Relaxed structures from a DFT study of α-Ga2O3 (R-3c) with Cl on 2.08% of the O sites (1.3×10²¹ cm⁻³); periodic array of neutral dopants, at the undoped r2SCAN lattice

They can include metastable forms, forms that only their symmetry keeps from distorting, and reference structures, such as a clean host or a free molecule. Many lattices were held, and may come from another functional.

A doped cell (1 Cl, 32 Ga and 47 O atoms), relaxed in r2SCAN on the undoped crystal's lattice:
80
Lattice="4.9855 8.6352 0 4.9855 -8.6352 0 -4.9855 -2.8784 -8.9624" pbc="T T T"
Ga -2.497 -4.43 -8.654
Ga 2.498 -4.321 -8.669
Ga 0.021 -0.005 -8.655
Ga -0.114 -8.686 -8.529
O 3.461 -5.779 -7.861
O 0.765 -4.48 -7.856
O 0.993 -10.1 -7.811
O 0.745 -7.107 -7.846
O -1.503 -5.818 -7.838
O 3.248 -2.752 -7.842
O 0.978 -1.464 -7.836
O -1.698 -0.189 -7.791
O 3.172 -0.14 -7.806
O 0.743 1.564 -7.84
O 0.748 4.166 -7.833
O -1.726 -2.886 -7.748
Ga 2.493 -7.22 -7.031
Ga 0.038 -2.915 -7.002
Ga 4.979 -2.896 -7.012
Ga 2.455 1.439 -6.979
Ga -0.003 -5.776 -6.433
Ga 2.48 -1.437 -6.409
Ga -0.03 2.874 -6.435
Ga -2.488 -1.431 -6.334
O 1.716 -8.5 -5.591
O 1.729 -5.891 -5.622
O -0.734 -4.196 -5.605
O 4.218 -4.191 -5.603
O 1.516 -2.878 -5.599
O -0.734 -1.56 -5.595
O 4.219 -1.564 -5.597
O 1.729 0.135 -5.578
O -0.994 1.442 -5.604
O 3.991 1.437 -5.595
O 1.715 2.744 -5.608
O 1.499 5.757 -5.6
Ga 2.497 4.31 -4.865
Ga 2.479 -4.318 -4.789
Ga -0.003 0.02 -4.766
Ga 4.957 0.006 -4.764
Ga 2.455 -7.194 -4.22
Ga 4.978 -2.86 -4.188
Ga 0.037 -2.841 -4.198
Ga 2.494 1.464 -4.169
O 3.258 5.765 -3.452
O 3.483 -8.573 -3.361
O 3.172 -5.616 -3.393
O 0.977 -4.291 -3.363
O 5.978 -4.291 -3.389
O 3.248 -3.004 -3.357
O 5.734 -1.288 -3.367
O 5.729 1.315 -3.359
O 0.745 1.351 -3.353
O 3.287 3.068 -3.409
O 0.764 -1.277 -3.344
O 3.461 0.022 -3.338
Ga 4.871 -5.705 -2.672
Ga 2.498 -1.436 -2.531
Ga 7.474 -1.326 -2.545
Ga 5.006 2.884 -2.545
Ga 2.671 4.578 -2.131
Ga 2.473 -4.303 -1.936
Ga 0.02 0.029 -1.917
Ga 4.982 -0.012 -1.948
O 6.736 -2.713 -1.151
O 4.268 4.22 -1.157
O 4.228 -7.04 -1.098
O 4.228 -4.474 -1.138
O 1.733 -2.755 -1.11
O 4.009 -1.457 -1.112
O 1.751 -0.165 -1.086
O 6.719 -0.123 -1.127
O 4.269 1.537 -1.08
Cl 1.678 2.878 -1.12
O 6.497 2.879 -1.119
O 4.009 7.214 -1.125
Ga 5.006 -2.906 -0.319
Ga 7.458 1.425 -0.3
Ga 4.981 5.769 -0.289
Ga 2.671 1.18 -0.106
